{"compound": "GaN5O14", "space_group": "I-4", "system": "+4.5% biaxial strain in the (001) plane, other dimensions held", "method": "rev-vdW-DF2", "calculated band gap [eV]": 1.25}
{"compound": "WMo3S8", "space_group": "Pmm2", "method": "PBE+D3(BJ)", "remark": "doubtful", "effective mass of electrons [mₑ]": 0.69}
{"compound": "TiOF", "space_group": "#166", "system": "+1% equibiaxial strain in (0001), other strain components zero", "method": "SCAN", "magnetic moment [Bohr magnetons per atom]": 0.33}
{"compound": "MgZn₃S₄", "space_group": "#6", "system": "Pm ordering, 33% unlike pairs", "method": "SevenNet-l3i5+D3(BJ) (machine-learned potential)", "average volume per atom [Å^3/atom]": 20.2}
{"compound": "C15 LaAl₂", "system": "pressure: 6 GPa", "method": "GGA-PBEsol", "near-Fermi-level density of states (DOS, window half-width ≈ 0.2 eV) [states/eV per atom]": 0.592}
{"compound": "GeSe", "space_group": "#186", "system": "pressure: 2 GPa", "method": "revTPSS", "remark": "doubtful: it includes the strain energy of another functional's geometry", "H − H_B1 [meV atom⁻¹]": 234.4}
{"compound": "CsMgCl₃", "space_group": "#194", "method": "GGA-PBEsol", "calculated lowest direct band-gap energy E_dir [eV]": 5.234, "expt.": "band gap = 8.5 eV"}
{"compound": "Pb₂ScTaO₆", "space_group": "#123", "method": "DFT-LDA", "formation energy per atom [eV per atom]": -2.68}
{"compound": "Pb2SeTe", "space_group": "Imma", "method": "GGA-PBEsol", "calculated band gap [eV]": 0.00, "expt.": "PbSe0.5Te0.5 (alloy, Fm-3m): band gap = 0.3 eV (300 K, optical gap)"}
{"compound": "Ge₃Si₃N₈", "space_group": "#5", "system": "-3% equibiaxial strain in (100), other strain components zero", "method": "GGA-PBE", "remark": "doubtful", "hole effective mass (harmonic mean over directions) [mₑ]": 1.286}
{"compound": "MnFe₂CoB₂", "space_group": "#8", "system": "-1.6% equibiaxial strain in (001)", "method": "r²SCAN", "magnetic moment [Bohr magnetons per atom]": 1.50}
{"compound": "La₂LuAlO₆", "space_group": "#12", "system": "under uniaxial strain of -3.6% in the [010] direction", "method": "GGA-PBEsol", "effective mass of electrons [mₑ]": 1.16}